Computed values

compound  symmetry  system  lab value  functional  remark  result
strontium subnitride  #166  -  -  PBEsol  -  density of states within about 0.2 eV of the Fermi energy 0.322 states/eV per atom; mean Fermi speed 4.641 10⁵ m/s
B2 IrAl  Pm-3m  -  -  PBEsol  doubtful  density of states within about 0.2 eV of the Fermi energy 0.268 states/eV per atom
C54 titanium disilicide  #70  -  volume 14.14 Å³/atom (diffraction)  r2SCAN+D3(BJ)  -  cell volume per atom 13.7 Å³ per atom
C2 Hf1 Zr1  #166  -  -  PBE  -  density of states within about 0.2 eV of the Fermi energy 0.147 states/eV per atom
Bi2 Sb4 Te9  -  two-dimensional crystal  -  r2SCAN  -  IP 5.27 eV
WMoS3Se  Cm  -  -  PBE+D3(BJ)  -  unit-cell edge length a 12.38 Å; lattice parameter b 3.189 Å; c 5.515 Å; crystallographic density D$_x$ 7.018 g cm⁻³; nearest-neighbor distance averaged over all atoms 2.421 Å; lattice parameter β (conventional cell) 98.55 °
Co2PtPd  Pmmm  -  -  PBEsol  -  magnetic moment per atom 1.14 Bohr magnetons per atom
bismuth telluride  #166  two-dimensional crystal, 3 layers  bulk Bi2Te3 (R-3m): smallest direct gap 0.18 eV  HSE06@PBE  -  computed E$_g$^dir 0.723 eV